DFT results

We ran r2SCANh on K2ScTlCl6 in R3 and found that its calculated direct band gap is 4.731 eV. In the lab, unstrained LuI3 (R-3) shows a band gap of 4.2 eV. We ran HSE06+D3 on LuI3 in P63/m (+3.6% shear strain between [0001] and [11-20]) and found that its calculated direct band gap is 3.358 eV, its direction-averaged hole mass m_h (harmonic mean) is 0.469 m_0, its energy relative to the unstrained structure is 0.728 meV/atom and its shear component of the stress tensor is 0.138 GPa. When RuIn3 in P42/mnm is calculated with CAM-B3LYP, the calculated direct band gap is 3.371 eV. We ran DFT-HSE06 on Al2In3BP6 in P3m1 (external pressure of 4.5 GPa) and found that its calculated direct band gap is 0.632 eV. When Zn3SiO2F6 in P-3m1 is calculated with CAM-B3LYP, the calculated direct band gap is 8.480 eV. When Al2Cd2Se3Te2 in P-3m1 (+3% equibiaxial strain in (0001)) is calculated with DFT (LDA), the calculated direct band gap is 0.857 eV. When Cd5S2Se3 in I4/mmm (-1.2% uniaxial deformation along [001]) is calculated with DFT-HSE06, the calculated direct band gap is 1.400 eV. When SnTiSr2O6 in Pmm2 is calculated with mTASK, the calculated direct band gap is 4.078 eV. We ran DFT-PBEsol on TaLaMg2O6 in R-3 and found that its calculated direct band gap is 4.305 eV. We ran PBEsol0 on ScTiNO2 in Imma and found that its calculated direct band gap is 1.532 eV and its 50th-percentile optical transition energy is 6.022 eV. We ran DFT-HSE06 on AlCd3ScO6 in R3m and found that its calculated direct band gap is 2.122 eV. When Al3BNP3 in Cm (+2% equibiaxial strain in (010)) is calculated with DFT-HSE06, the calculated direct band gap is 0.681 eV and the 50th-percentile optical transition energy is 5.722 eV. When GaInAg4B2S8 in C2 is calculated with DFT-PBEsol, the calculated direct band gap is 1.462 eV. As measured, AlAgS2 (I-42d) has a band gap of 3.19 eV (the energy of the direct band-edge exciton, at 300 K, by thermoreflectance spectroscopy, on a single crystal). We ran GW (G₀W₀@PBEsol) on chalcopyrite AlAgS2 in I-42d and found that its calculated direct band gap is 3.024 eV. When Al5PSb4 in I-4 (external pressure of 3 GPa) is calculated with DFT-HSE06, the calculated direct band gap is 2.086 eV and the direction-averaged hole mass m_h (harmonic mean) is 0.265 m_0. We ran evGW@r2SCAN on La2Ti2SiO9 in C2/m and found that its calculated direct band gap is 5.671 eV. When TaLuO4 in I41/amd is calculated with SCAN, the calculated direct band gap is 4.815 eV. We ran sX-LDA on Al2TeSe in P3m1 and found that its calculated direct band gap is 1.854 eV. When BaGe7P12 in R-3 is calculated with DFT-HSE06, the calculated direct band gap is 1.775 eV. When Ba2SrMgS4 in P2/m is calculated with DFT-r2SCAN, the calculated direct band gap is 2.539 eV. When Ca8Te3SeCl8 in C2/m is calculated with DFT-HSE06, the calculated direct band gap is 2.479 eV. We ran DFT-HSE06 on SnGeO3 in P-31m and found that its calculated direct band gap is 2.458 eV and its 50th-percentile optical transition energy is 7.483 eV. When Al3Ga2Sc3P8 in Cmm2 (+1.6% equibiaxial strain in (001)) is calculated with DFT-HSE06, the calculated direct band gap is 1.800 eV. When K2Cs4SbP in P-6m2 (+2% uniaxial deformation along [0001]) is calculated with SCAN0, the calculated direct band gap is 1.548 eV.